{"compound": "MnTe2S6", "space_group": "C2/m", "method": "r2SCAN+rVV10", "lattice constant a [Å]": 11.76, "lattice constant b [Å]": 3.620, "lattice constant c [Å]": 10.65, "density [g/cm³]": 4.038, "mean distance to the nearest neighbour [Å]": 2.434, "β of the conventional cell [°]": 114.3}
{"compound": "ThCr2Si2-type BaRh2As2", "method": "r²SCAN", "lattice constant a [Å]": 4.054, "lattice constant c [Å]": 13.03, "experimental value": "a = 4.056, c = 12.797 Å (tetragonal ThCr2Si2 type, 293 K, single crystal X-ray diffraction)"}
{"compound": "Ba2CaSnTe4", "space_group": "P2/m", "method": "r²SCAN", "lattice constant a [Å]": 8.246, "lattice constant b [Å]": 4.751, "lattice constant c [Å]": 8.261}
{"compound": "β-strontium orthosilicate", "space_group": "P21/c", "system": "Hf-for-Sr substitution (8-fold site), 1/8 substitution", "method": "r²SCAN", "lattice constant a [Å]": 5.598, "lattice constant b [Å]": 7.091, "lattice constant c [Å]": 10.86, "mean distance from the doped site to its 8 nearest neighbours [Å]": 2.457, "change in volume per atom [%]": -2.236}
{"compound": "Ba2TiO4", "space_group": "P21/c", "system": "Hf substituting for Ti, 1 in 4", "method": "HSE", "lattice constant a [Å]": 6.225, "lattice constant b [Å]": 7.715, "lattice constant c [Å]": 11.93, "mean distance from the doped site to its 4 nearest neighbours [Å]": 1.941, "change in volume per atom [%]": 2.173}
{"compound": "Sc4ZrNi5", "space_group": "P4/mmm", "method": "r²SCAN", "lattice constant a [Å]": 3.147, "lattice constant c [Å]": 15.94, "density [g/cm³]": 5.936, "mean distance to the nearest neighbour [Å]": 2.721, "shortest distance between two atoms [Å]": 2.707}
{"compound": "Zr2PtS6", "space_group": "C2/m", "method": "r2SCAN+D3(BJ)", "lattice constant a [Å]": 6.171, "lattice constant b [Å]": 10.69, "lattice constant c [Å]": 5.962, "density [g/cm³]": 4.813, "mean distance to the nearest neighbour [Å]": 2.457, "mean distance from Pt to its 6 nearest neighbours [Å]": 2.429}
{"compound": "Hf6O", "space_group": "C2/m", "method": "r²SCAN", "lattice constant a [Å]": 5.554, "lattice constant b [Å]": 9.617, "lattice constant c [Å]": 5.100}
{"compound": "thortveitite-type In2Ge2O7", "space_group": "C2/m", "system": "Re substituting for Ge, 1 in 8", "method": "r²SCAN", "lattice constant a [Å]": 6.702, "lattice constant b [Å]": 8.905, "lattice constant c [Å]": 4.983, "change in volume per atom [%]": 1.928}
{"compound": "CuNi2TeO6", "space_group": "R3", "system": "Li-for-Cu substitution, 1/4 substitution", "method": "r²SCAN", "remark": "doubtful", "lattice constant a [Å]": 5.087, "lattice constant c [Å]": 13.85, "mean distance from the doped site to its 3 nearest neighbours [Å]": 1.997, "change in volume per atom [%]": -0.872}
{"compound": "YGeBi", "space_group": "Cmcm", "method": "r²SCAN", "lattice constant a [Å]": 4.445, "lattice constant b [Å]": 16.65, "lattice constant c [Å]": 4.160, "density [g/cm³]": 7.993, "mean distance to the nearest neighbour [Å]": 2.942, "shortest distance between two atoms [Å]": 2.643}
{"compound": "wolframite-type scandium tantalate", "system": "Lu-for-Sc substitution, 1/4 substitution", "method": "r²SCAN", "lattice constant a [Å]": 4.853, "lattice constant b [Å]": 5.701, "lattice constant c [Å]": 5.139, "mean distance from the doped site to its 6 nearest neighbours [Å]": 2.200, "change in volume per atom [%]": 1.716}
{"compound": "CoAuCuSn3", "space_group": "P-3m1", "method": "r²SCAN", "lattice constant a [Å]": 4.088, "lattice constant c [Å]": 15.85, "density [g/cm³]": 9.781, "mean distance to the nearest neighbour [Å]": 2.597, "shortest distance between two atoms [Å]": 2.485}
{"compound": "Pb5CdSe3Te3", "space_group": "Pmm2", "method": "r²SCAN", "lattice constant a [Å]": 4.439, "lattice constant b [Å]": 6.294, "lattice constant c [Å]": 13.42}
{"compound": "V6FeIr", "space_group": "Pm-3", "method": "r²SCAN", "lattice constant a [Å]": 4.692}
{"compound": "Ta8Cr", "space_group": "I4/mmm", "method": "r²SCAN", "lattice constant a [Å]": 9.801, "lattice constant c [Å]": 3.250, "density [g/cm³]": 15.95, "mean distance to the nearest neighbour [Å]": 2.778, "shortest distance between two atoms [Å]": 2.740}